Formula	Symmetry	System	Method	Remark	Result	observed
ZrSe2Cl2	P-1	-	optB88-vdW	-	hole mass (harmonic mean over directions) 2.041 m_e	-
PdBaO3	P6_3/mmc	-	GGA-PBEsol	without LO-TO splitting	top optical phonon 594 cm-1	-
PtRb2I6	Fm-3m	-	HSE06@PBE	-	computed smallest direct gap 1.000 eV	optical gap 1.33 eV (powder)
1T-TiS2	-	+3.38% shear strain between [11-20] and [1-100]	LDA	-	lowest optical phonon at the zone centre (negative if imaginary) 192.4 cm⁻¹	-